TiO₂ in Pna2₁, -1% [010] uniaxial strain by DFT (r2SCAN) (remark: without LO-TO splitting) -> highest-frequency Γ mode without LO–TO splitting 1010 cm^-1 [experimental value: unstrained TiO2 (rutile, P42/mnm): highest zone-centre phonon 826 cm⁻¹ (Raman-active B2g mode)]
Cu₇Te in Fm-3m, cell parameters taken from Pd₇Te by DFT (PBEsol) -> mean nearest-neighbor separation 2.786 angstrom, ⟨dNN⟩ (Cu site, 12-fold coordination) 2.786 angstrom
cubic antiperovskite Ca₃GeO by SCAN0 -> calculated direct gap Eg,dir 1.370 eV [experimental value: Ca3GeO (Imma): optical gap 0.8 eV (from a Tauc plot for a direct gap, at room temperature, by diffuse reflectance, on a pressed powder)]
Sr2MgAl in P4mm by SevenNet-0 (machine-learned potential) -> V/N 35.4 Å3/atom
InCu in P6₃/mmc, external pressure of 20 GPa by PET-MAD-S 1.6 (machine-learned potential) -> lowest zone-center optical phonon frequency (negative if imaginary) 143.2 cm^-1
Ba₃S₂Se in P-3m1 by AM05 -> hole conductivity effective mass (directional harmonic mean) 0.534 mₑ
TiAs in P-6m2 by LAK -> calculated Eg 0.00 eV [experimental value: TiAs (P63/mmc): band gap 0 eV (metallic, no gap)]
MnCuPtAu in Pmmm by DFT (r2SCAN) -> V/N 14.7 Å3/atom
Rb₂LiTeH in P4/mmm by hybrid DFT (HSE06) -> calculated Eg 1.38 eV
ordered Cd₀.₂₅Hg₀.₂₅Zn₀.₅Se in P-42m by DFT (r2SCAN) -> crystal density 6.118 g/cc, mean nearest-neighbor separation 2.517 angstrom, lattice constant a 5.869 angstrom, length of lattice vector c 5.985 angstrom, ⟨dNN⟩ (Se site, 4-fold coordination) 2.561 angstrom
Al₃P₂Sb in Cm by DFT (r2SCAN) -> V/N 23.2 Å3/atom
TaW₂N₃ in R32 by DFT (PBEsol) -> DOS within ~0.4 eV of EF 0.444 states/eV per atom, isotropic shear modulus μ (Hill approximation) 205.9 GPa, Hill Young's modulus EH 525.9 GPa, highest Γ-point phonon frequency of the simulation cell 561.6 cm^-1, alloy formation enthalpy from the P-6m2 parent compounds WN and TaN -5.605 meV per atom, Poisson's ratio νH in the Hill approximation 0.277
ScTa₂Ru₃ in P4/mmm, cell parameters taken from LaTa₂Ru₃ by HISS -> DOS within ~0.2 eV of EF 0.497 states/eV per atom
MnNi₅ in Cmmm, [100], [010] shear strain component = +1.12% by DFT (r2SCAN) -> mean nearest-neighbor separation 2.460 angstrom, shortest Mn–neighbor distance in the first coordination shell 2.489 angstrom, longest Mn bond length in the first coordination shell 2.519 angstrom
SrMg2O3 in Immm by DFT (PBEsol) -> isotropic shear modulus μ (Hill approximation) 72.68 GPa, Hill Young's modulus EH 181.5 GPa, Poisson's ratio νH in the Hill approximation 0.248, polycrystalline longitudinal sound velocity 7.198 km s⁻¹, shear sound speed (polycrystalline) 4.164 km s⁻¹
Na2AuBr in Fm-3m by DFT (PBEsol) -> V/N 23.7 Å3/atom
RuO₂ in P4₂/mnm, -1.5% biaxial strain parallel to (110) by SevenNet-l3i5 (machine-learned potential) -> lowest zone-center optical phonon frequency (negative if imaginary) 83.88 cm^-1
TlZnF₃ in Pm-3m by DFT-LDA -> isotropic shear modulus μ (Hill approximation) 37.48 GPa, Hill Young's modulus EH 99.81 GPa, single-crystal elastic constant C11 153.3 GPa, single-crystal elastic constant C12 71.61 GPa, single-crystal elastic constant C44 35.38 GPa
CaPdGeSi₂ in I4mm by DFT (PBEsol) -> lowest zone-center optical phonon frequency (negative if imaginary) 96.36 cm^-1
Ti₃Mo₅ in Amm2 by PET-OMat-S (machine-learned potential) -> bulk modulus K 181 GPa
M-type YTaO₄, +1% [100] uniaxial strain by DFT (r2SCAN) -> V/N 12.3 Å3/atom [experimental value: unstrained YTaO4 (P2/c): volume 12.21 Å³/atom (diffraction)]
Na₃SbSe₄ in I-42m by MACE-MPA-0 (machine-learned potential) -> formation energy per atom -0.71 eV per atom
rhombohedral WS₂ by optB86b-vdW -> calculated direct gap Eg,dir 1.888 eV [experimental value: smallest direct gap 2.06 eV (3R, 77 K, A exciton transition energy, exciton binding not added)]
MgPb₂SnTe₄ in C2/m by DFT (r2SCAN) -> lowest zone-center optical phonon frequency (negative if imaginary) 37.59 cm^-1